First-principles data

Crystal	Symmetry	System	Theory	Remark	Result	lab value
Li2Cr3TeO8	R-3m	W substituting for Cr, 1 in 6	DFT-PBEsol	-	energy of substitution 1.20 eV	-
ZrSeTe	P3m1	two-dimensional (2D) nanosheet, number of layers: 3	DFT (LDA)	-	near-Fermi-level density of states (DOS, window half-width ≈ 0.2 eV) 0.264 states/eV per atom	-
θ-Al2O3	C2/m	-	HSE06@PBE	-	calculated direct gap Eg,dir 6.460 eV	Al2O3 (R-3c): band gap 8.8 eV
Zr3ScInGa	P3m1	-	DFT-PBEsol	doubtful: it includes the strain energy of another functional's geometry	energy of mixing ΔE_mix (reference states: Sc4InGa and Zr4InGa, both in space group P-6m2) 35.19 meV atom⁻¹	-
BiSbSe3	R3m	-	PET-OMat-S+D3(BJ) (machine-learned potential)	-	bulk elastic modulus 39 GPa	-
ZrSiC2	R3m	-	DFT (LDA)	-	calculated widest band gap in the vicinity of the Fermi level 0.927 eV; calculated energy of the lowest unoccupied state relative to the highest occupied state 0.927 eV	-
high-temperature clinoenstatite (MgSiO3)	C2/c	(001) surface, 7.4 Å film	r2SCAN+rVV10	doubtful: it includes the strain energy of another functional's geometry	E_surf 1.56 J m⁻²	-
HfSeTe	-	Cl substituting for Te in a sheet, 8.33% Cl	DFT-PBEsol	doubtful	workfunction 4.75 eV	-
Ti3HfCN3	P4/mmm	neutral V_Ti center (next to 6 N), 32-site supercell, all Δμ = 0 relative to the elemental phases	DFT-PBE	-	E_form 3.11 eV	-
Cd2Zn2Se3Te	Cm	(010) facet, 8.4 Å thick	DFT-PBEsol	-	E_surf 0.24 J m⁻²	-
BiGaO3	R3c	-	SevenNet-l3i5+D3(BJ) (machine-learned potential)	-	enthalpy of formation -1.60 eV atom⁻¹	-
TiVC2	R-3m	neutral Vac_C center, periodic cell with 28 atoms	DFT-PBE	-	near-Fermi-level density of states (DOS, window half-width ≈ 0.4 eV) 0.378 states/eV per atom	-